Simulation summary

TaWGeSi$_{3}$ [P4mm] by HSE06 hybrid DFT (remark: without LO-TO splitting) -> highest optical phonon frequency at Γ 401 cm-1
SrGa$_{4}$O$_{7}$ [C2/c], [010] axis strained uniaxially by +1.5% by DFT (PBEsol) (remark: without LO-TO splitting) -> highest optical phonon frequency at Γ 793 cm-1
TiNiC [P$\bar{6}$2m] by SevenNet-l3i5 (machine-learned potential) (remark: without LO-TO splitting) -> highest optical phonon frequency at Γ 532 cm-1
Ba2GaTaO6 [Fm-3m] by PET-MAD-S 1.6 (machine-learned potential) (remark: without LO-TO splitting) -> highest optical phonon frequency at Γ 784 cm-1
GaAl$_{2}$BAs$_{4}$ [Amm2] by DFT-LDA (remark: without LO-TO splitting) -> highest optical phonon frequency at Γ 551 cm-1
La3AlC [Pm-3m] by DFT (PBEsol) (remark: without LO-TO splitting) -> highest optical phonon frequency at Γ 142 cm-1
HfSe$_{2}$ [P6$_{3}$mc] by DFT-LDA (remark: without LO-TO splitting) -> highest optical phonon frequency at Γ 227 cm-1
InScCu$_{4}$ [F$\bar{4}$3m] by HISS (remark: without LO-TO splitting) -> highest optical phonon frequency at Γ 298 cm-1
Hf$_{2}$Ru$_{6}$C [Fm$\bar{3}$m] by MACE-MPA-0 (machine-learned potential) (remark: without LO-TO splitting) -> highest optical phonon frequency at Γ 534 cm-1
Al$_{3}$BP$_{3}$As [Pmm2] by DFT (PBEsol) (remark: without LO-TO splitting) -> highest optical phonon frequency at Γ 641 cm-1
Cl [P2$_{1}$/c], pressure: 3 GPa by DFT-LDA (remark: without LO-TO splitting) -> highest optical phonon frequency at Γ 427 cm-1; vs experimental value: Cl (Cmce) at ambient pressure: highest zone-centre phonon = 539 cm⁻¹ (Raman spectroscopy)
GeO$_{2}$ [P2$_{1}$/c], same cell size and shape as TiO$_{2}$ by r2SCAN meta-GGA (remark: without LO-TO splitting) -> highest optical phonon frequency at Γ 849 cm-1; vs experimental value: unstrained GeO2 (rutile-type, P42/mnm): highest zone-centre phonon = 873 cm⁻¹ (300 K, micro-Raman spectroscopy)
Mn$_{2}$IrIn [F$\bar{4}$3m] by HSE06 hybrid DFT (remark: not the ground state; without LO-TO splitting) -> highest optical phonon frequency at Γ 228 cm-1
SiC [Imm2], at 10 GPa by PET-MAD-S 1.6 (machine-learned potential) (remark: without LO-TO splitting) -> highest optical phonon frequency at Γ 957 cm-1; vs experimental value: SiC (3C (zinc blende), F-43m) at ambient pressure: highest zone-centre phonon = 797.5 cm⁻¹ (292 K, FTIR reflectance)
Cu3Ge [Pm-3m] by DFT (PBEsol) (remark: without LO-TO splitting) -> highest optical phonon frequency at Γ 227 cm-1
Nb$_{2}$MoCo [P4/mmm], [001] axis strained by +3.6%, remaining dimensions unchanged by r2SCAN meta-GGA (remark: without LO-TO splitting) -> highest optical phonon frequency at Γ 234 cm-1